When Ga<sub>4</sub>AlInN<sub>4</sub>SbP (Cm) is calculated with DFT (r2SCAN), the ρ is 5.730 g/cm³, the mean nearest-neighbour distance is 2.069 angstrom, the length of lattice vector a is 6.020 angstrom, the cell length b is 11.04 angstrom, the length of lattice vector c is 6.031 angstrom and the angle β between the conventional lattice vectors a and c is 114.4 °.

When TiNiAl2 (Cmcm) is calculated with DFT (r2SCAN), the ρ is 4.653 g/cm³, the mean nearest-neighbour distance is 2.385 angstrom, the length of lattice vector a is 3.964 angstrom, the cell length b is 9.239 angstrom, the length of lattice vector c is 6.256 angstrom and the average of the 13 shortest interatomic distances from the Ti site is 2.896 angstrom.

We ran DFT (r2SCAN) on the niobium germanide Nb<sub>2</sub>Ge (P4/nmm) and found that its ρ is 8.317 g/cm³, its mean nearest-neighbour distance is 2.657 angstrom, its length of lattice vector a is 3.756 angstrom, its length of lattice vector c is 7.313 angstrom and its mean distance between the Nb site and its first-shell neighbors is 2.709 angstrom.

When Ca2HfZrO6 (C2/m) is calculated with hybrid DFT (HSE06), the ρ is 5.898 g/cm³, the mean nearest-neighbour distance is 2.133 angstrom, the length of lattice vector a is 10.40 angstrom, the cell length b is 3.161 angstrom, the length of lattice vector c is 7.636 angstrom and the angle β between the conventional lattice vectors a and c is 90.08 °.

When FrRuCl<sub>4</sub>F<sub>2</sub> (P-1) is calculated with DFT (PBEsol) (remark: not the ground state), the ρ is 4.070 g/cm³, the mean nearest-neighbour distance is 2.242 angstrom, the length of lattice vector c is 6.249 angstrom, the average distance between each F atom and its closest neighbour is 1.885 angstrom and the average distance between each Cl atom and its closest neighbour is 2.286 angstrom.

When Li<sub>2</sub>TlAsCl<sub>6</sub> (R-3) is calculated with DFT (r2SCAN), the ρ is 3.139 g/cm³, the mean nearest-neighbour distance is 2.581 angstrom, the length of lattice vector a is 6.378 angstrom, the length of lattice vector c is 22.79 angstrom and the average of the 3 shortest interatomic distances from the Cl site is 2.550 angstrom.

We ran DFT (r2SCAN) on Cs<sub>2</sub>AsNO<sub>6</sub> (Pmm2) and found that its ρ is 3.914 g/cm³, its mean nearest-neighbour distance is 1.773 angstrom, its length of lattice vector a is 5.673 angstrom, its cell length b is 6.186 angstrom, its length of lattice vector c is 5.450 angstrom and its mean bond length at the N site for 3-fold coordination is 1.256 angstrom.

When GaAl2NAs2 (Imm2) is calculated with DFT (r2SCAN), the ρ is 4.386 g/cm³, the mean nearest-neighbour distance is 2.103 angstrom, the length of lattice vector a is 3.750 angstrom, the cell length b is 11.24 angstrom, the length of lattice vector c is 5.165 angstrom and the average of the 4 shortest interatomic distances from the N site is 2.017 angstrom.

When SrHfO3 (R-3c) is calculated with hybrid DFT (HSE06), the ρ is 7.686 g/cm³, the mean nearest-neighbour distance is 2.164 angstrom, the length of lattice vector a is 5.779 angstrom, the length of lattice vector c is 14.08 angstrom and the average of the 6 shortest interatomic distances from the Hf site is 2.068 angstrom. When SrHfO3 (orthorhombic perovskite, Pnma) is measured, the density is 7.6 g/cm³.

When TiZrPtS6 (P3m1) is calculated with rVV10, the ρ is 4.686 g/cm³, the mean nearest-neighbour distance is 2.491 angstrom, the length of lattice vector a is 3.592 angstrom, the length of lattice vector c is 16.70 angstrom and the average of the 6 shortest interatomic distances from the Ti site is 2.481 angstrom.

When intermetallic AuAg (P-6m2) is calculated with DFT (r2SCAN), the ρ is 14.49 g/cm³, the mean nearest-neighbour distance is 2.905 angstrom, the length of lattice vector a is 2.905 angstrom, the length of lattice vector c is 4.781 angstrom and the average of the 12 shortest interatomic distances from the Au site is 2.912 angstrom.

When MgBeCd<sub>4</sub>Se<sub>2</sub>Te<sub>4</sub> (C2) is calculated with DFT (PBEsol), the ρ is 5.411 g/cm³, the mean nearest-neighbour distance is 2.572 angstrom, the length of lattice vector a is 6.204 angstrom, the cell length b is 18.33 angstrom, the length of lattice vector c is 6.216 angstrom and the angle β between the conventional lattice vectors a and c is 90.51 °.

When the rubidium potassium thallium bromide RbKTl<sub>2</sub>Br<sub>4</sub> (P2/m) is calculated with hybrid DFT (HSE06), the ρ is 4.509 g/cm³, the mean nearest-neighbour distance is 3.385 angstrom, the length of lattice vector a is 8.327 angstrom, the cell length b is 4.806 angstrom, the length of lattice vector c is 8.326 angstrom and the angle β between the conventional lattice vectors a and c is 109.5 °.

When CsAuMnTe2 (Cmme) is calculated with hybrid DFT (HSE06) (remark: not the ground state), the ρ is 5.817 g/cm³, the mean nearest-neighbour distance is 2.915 angstrom, the length of lattice vector a is 6.923 angstrom, the cell length b is 15.31 angstrom, the length of lattice vector c is 6.893 angstrom and the average of the 4 shortest interatomic distances from the Mn site is 2.803 angstrom.

When Y<sub>2</sub>VFeO<sub>2</sub>Se<sub>4</sub> (C2/m) is calculated with DFT (PBEsol), the ρ is 6.479 g/cm³, the mean nearest-neighbour distance is 2.224 angstrom, the length of lattice vector a is 11.03 angstrom, the cell length b is 3.707 angstrom, the length of lattice vector c is 7.942 angstrom and the angle β between the conventional lattice vectors a and c is 92.84 °.

When InSb<sub>3</sub>Se<sub>4</sub>Te<sub>2</sub> (R3m) is calculated with r2SCAN+rVV10, the ρ is 6.132 g/cm³, the mean nearest-neighbour distance is 2.845 angstrom, the length of lattice vector a is 4.110 angstrom, the length of lattice vector c is 58.38 angstrom and the average of the 6 shortest interatomic distances from the In site is 2.898 angstrom.

When intermetallic Ni<sub>4</sub>Au (C2/m) is calculated with DFT (r2SCAN), the ρ is 11.69 g/cm³, the mean nearest-neighbour distance is 2.470 angstrom, the length of lattice vector a is 4.538 angstrom, the cell length b is 2.621 angstrom, the length of lattice vector c is 10.42 angstrom and the angle β between the conventional lattice vectors a and c is 98.37 °.

We ran DFT (r2SCAN) on ScCo4Au (F-43m) and found that its ρ is 9.925 g/cm³, its mean nearest-neighbour distance is 2.546 angstrom, its length of lattice vector a is 6.838 angstrom and its average of the 6 shortest interatomic distances from the Co site is 2.417 angstrom.

When In<sub>5</sub>N<sub>2</sub>As<sub>3</sub> (I-4m2) is calculated with DFT (r2SCAN), the ρ is 6.125 g/cm³, the mean nearest-neighbour distance is 2.419 angstrom, the length of lattice vector a is 4.058 angstrom, the length of lattice vector c is 27.23 angstrom and the mean distance between the In site and its first-shell neighbors is 2.423 angstrom.

We ran DFT (r2SCAN) on the zirconium tantalum titanium silicide ZrTa<sub>2</sub>TiSi<sub>2</sub> (Cm) and found that its ρ is 9.290 g/cm³, its mean nearest-neighbour distance is 2.624 angstrom, its length of lattice vector a is 8.795 angstrom, its cell length b is 5.086 angstrom, its length of lattice vector c is 6.254 angstrom and its angle β between the conventional lattice vectors a and c is 134.6 °.

When CuAgB<sub>2</sub>Se<sub>4</sub> (P-1) is calculated with DFT (r2SCAN), the ρ is 5.309 g/cm³, the mean nearest-neighbour distance is 2.088 angstrom, the length of lattice vector a is 4.072 angstrom, the cell length b is 6.211 angstrom, the length of lattice vector c is 6.742 angstrom and the mean bond length at the Cu site for 4-fold coordination is 2.407 angstrom.

We ran DFT (r2SCAN) on Ti<sub>4</sub>InGeC<sub>2</sub> (P-6m2) and found that its ρ is 5.908 g/cm³, its mean nearest-neighbour distance is 2.308 angstrom, its length of lattice vector a is 3.111 angstrom, its length of lattice vector c is 13.52 angstrom and its average of the 12 shortest interatomic distances from the Ge site is 2.929 angstrom.

When In2Te3 (R-3c) is calculated with DFT (r2SCAN), the ρ is 6.204 g/cm³, the mean nearest-neighbour distance is 2.928 angstrom, the length of lattice vector a is 7.494 angstrom, the length of lattice vector c is 20.22 angstrom and the average of the 6 shortest interatomic distances from the In site is 2.998 angstrom. Measurements on In2Te3 (F-43m) find a density of 5.75 g/cm³.

We ran hybrid DFT (HSE06) on the sodium manganese tin iodide Na<sub>2</sub>MnSnI<sub>6</sub> (R3) and found that its ρ is 4.310 g/cm³, its mean nearest-neighbour distance is 3.007 angstrom, its length of lattice vector a is 7.869 angstrom, its length of lattice vector c is 21.14 angstrom and its average of the 4 shortest interatomic distances from the I site is 3.148 angstrom.

When intermetallic NbTa<sub>2</sub>W<sub>3</sub> (P2/m) is calculated with DFT (r2SCAN), the ρ is 16.61 g/cm³, the mean nearest-neighbour distance is 2.779 angstrom, the length of lattice vector a is 2.806 angstrom, the cell length b is 4.533 angstrom, the length of lattice vector c is 7.910 angstrom and the angle β between the conventional lattice vectors a and c is 90.23 °.

When the ruthenium tungsten oxide Ru<sub>3</sub>WO<sub>8</sub> (Immm) is calculated with DFT (r2SCAN), the ρ is 7.934 g/cm³, the mean nearest-neighbour distance is 1.923 angstrom, the length of lattice vector a is 5.821 angstrom, the cell length b is 6.583 angstrom, the length of lattice vector c is 6.719 angstrom and the average of the 6 shortest interatomic distances from the Ru site is 2.001 angstrom.

We ran DFT (r2SCAN) on the potassium magnesium cadmium antimonide KMg<sub>2</sub>Cd<sub>2</sub>Sb<sub>3</sub> (R-3m) and found that its ρ is 4.580 g/cm³, its mean nearest-neighbour distance is 2.920 angstrom, its length of lattice vector a is 4.735 angstrom, its length of lattice vector c is 37.97 angstrom and its mean distance between the Sb site and its first-shell neighbors is 2.937 angstrom.

When Ti2Os (P-3m1) is calculated with DFT (r2SCAN), the ρ is 10.36 g/cm³, the mean nearest-neighbour distance is 2.689 angstrom, the length of lattice vector a is 4.410 angstrom, the length of lattice vector c is 5.445 angstrom and the average of the 8 shortest interatomic distances from the Ti site is 2.711 angstrom.

We ran DFT (r2SCAN) on intermetallic Y<sub>2</sub>Cu<sub>3</sub>Al (Cm) and found that its ρ is 5.931 g/cm³, its mean nearest-neighbour distance is 2.639 angstrom, its length of lattice vector a is 9.760 angstrom, its cell length b is 4.325 angstrom, its length of lattice vector c is 6.949 angstrom and its angle β between the conventional lattice vectors a and c is 131.0 °.

We ran DFT (r2SCAN) on intermetallic MgZrPdAl (F-43m) and found that its ρ is 5.779 g/cm³, its mean nearest-neighbour distance is 2.853 angstrom, its length of lattice vector a is 6.589 angstrom and its average of the 8 shortest interatomic distances from the Al site is 2.853 angstrom.

We ran DFT (r2SCAN) on ilmenite-type MgGeO<sub>3</sub> and found that its ρ is 4.967 g/cm³, its mean nearest-neighbour distance is 1.897 angstrom, its length of lattice vector a is 4.945 angstrom, its length of lattice vector c is 13.73 angstrom and its mean bond length at the Ge site for 6-fold coordination is 1.909 angstrom. Experimentally, it has a density of 4.97 g/cm³ (ilmenite) and a = 4.938, c = 13.743 Å (diffraction).

When Sr<sub>5</sub>TeS<sub>3</sub>Se (Cm) is calculated with DFT (PBEsol), the ρ is 4.240 g/cm³, the mean nearest-neighbour distance is 3.007 angstrom, the length of lattice vector a is 14.38 angstrom, the cell length b is 4.340 angstrom, the length of lattice vector c is 10.68 angstrom and the angle β between the conventional lattice vectors a and c is 119.5 °.